| compound | symmetry | system | lab value | method | remark | IP [eV] |
|---|---|---|---|---|---|---|
| MgCdHg2Te4 | R3m | (11-20) surface, 9.2 Å film | - | hybrid DFT (HSE06) | - | 5.65 |
| NaAcTe2 (sodium actinium telluride) | R-3m | (11-20) slab, 9.4-Å-thick slab | - | r2SCAN-L | - | 4.53 |
| K2PuCl6 (potassium plutonium chloride) | C2/m | (001) slab, 12.0-Å-thick slab | - | HISS | doubtful: the cells may differ in a second way, such as a distortion that only some of them made, so their differences needn't come from the stated change | 8.68 |
| Sr5CaO6 | C2/m | (010) surface, 5.4 Å film | - | r2SCAN+D3(BJ) | - | 2.80 |
| MnNaSi2O6 | C2/c | (110) slab, 12.6-Å-thick slab | - | HISS | - | 7.85 |
| TiHfS2Se2 | Pm | free-standing 2D crystal, 1-layer | - | DFT-LDA | doubtful | 5.75 |
| Zn2Cd3SeTe4 | R3m | (11-20) slab, 6.6-Å-thick slab | - | hybrid DFT (HSE06) | - | 5.82 |
| silicon monotelluride (SiTe) | Cmc2_1 | free-standing 2D crystal, 1-layer | - | rVV10 | - | 4.49 |
| Ga2Ag2SSe3 | C2 | (100) slab, 5.4-Å-thick slab | - | DFT (r2SCAN) | - | 6.22 |
| Ga5P2As2Sb | C2 | (100) slab, 17.9-Å-thick slab | - | TM | - | 4.82 |
| AlCdSbS | R3m | (11-20) slab, 6.4-Å-thick slab | - | N12 | - | 5.02 |
| Pb3S2Se | Immm | (010) slab, 12.0-Å-thick slab | - | SG4 | - | 4.38 |
| Hf3TiS4Se4 | Cm | sheet, 2 layers | - | HSE06+D3 | - | 6.20 |
| indium monophosphide (InP) | - | (110) slab, 18.7-Å-thick slab | ionisation energy = 5.85 eV ((110) face, photoemission) | WC | - | 5.11 |
| caesium silver iron chloride (Cs2AgFeCl6) | Fm-3m | (110) slab, 7.1-Å-thick slab | - | hybrid DFT (HSE06) | not the ground state | 7.15 |
| MgZn2S3 (magnesium zinc sulfide) | Cmc2_1 | (100) slab, 17.4-Å-thick slab | - | DFT (r2SCAN) | - | 6.74 |
| ordered Sc0.5Ga0.5N | R-3m | (10-10) slab, 3.6-Å-thick slab | - | DFT (PBEsol) | - | 4.45 |
| Zn2Hg3SeTe4 | Imm2 | (010) slab, 6.6-Å-thick slab | - | DFT (r2SCAN) | - | 5.12 |
| TiTl2Cl2Br4 | C2/m | (110) slab, 11.5-Å-thick slab | - | hybrid DFT (HSE06) | - | 7.36 |
| Au2Rb2SeTe | Amm2 | (010) slab, 14.0-Å-thick slab | - | HSEsol | doubtful: the cells may differ in a second way, such as a distortion that only some of them made, so their differences needn't come from the stated change | 4.95 |
| CaPb2Te3 (calcium lead telluride) | Immm | (010) slab, 9.6-Å-thick slab | - | DFT-LDA | - | 4.88 |
| Hf2PtSe4Te2 | - | neutral Te vacancy (next to 3 Hf) in a sheet, 27-atom cell | - | WC | doubtful | 5.26 |
| ordered AlP0.6As0.4 | - | (010) surface slab, ~8 Å slab cut parallel to the {110} planes of the cubic parent structure | - | DFT (r2SCAN) | - | 5.85 |
| AgTlS (silver thallium sulfide) | Pnma | (010) slab, 6.5-Å-thick slab | - | DFT (PBEsol) | - | 4.94 |
| NbCoGe (niobium cobalt germanide) | F-43m | (110) slab, 10.0-Å-thick slab | - | DFT (PBEsol) | - | 4.29 |
| Zn2CdSe2Te | P3m1 | (11-20) slab, 4.2-Å-thick slab | - | r2SCAN+rVV10 | - | 5.89 |
| In8Te5SeS2 | - | free-standing 2D crystal | - | DFT (r2SCAN) | doubtful | 5.91 |
| barium metatitanate (BaTiO3) | C2/m | (001) slab, 12.1-Å-thick slab | - | DFT (PBEsol) | - | 6.26 |
| BiTeCl | P63mc | sheet, 3 layers | - | HSE06@PBE | doubtful | 4.77 |
| AsP | P21/m | sheet, 1 layer | - | r2SCAN+D4 | - | 5.82 |
| Cd5Se4Te | I-4 | (100) surface, 14.6 Å film | - | GAM | - | 5.34 |
| Ba2TeH2 | I4/mmm | (101) slab, 12.4-Å-thick slab | - | vdW-DF3-opt2 | - | 2.95 |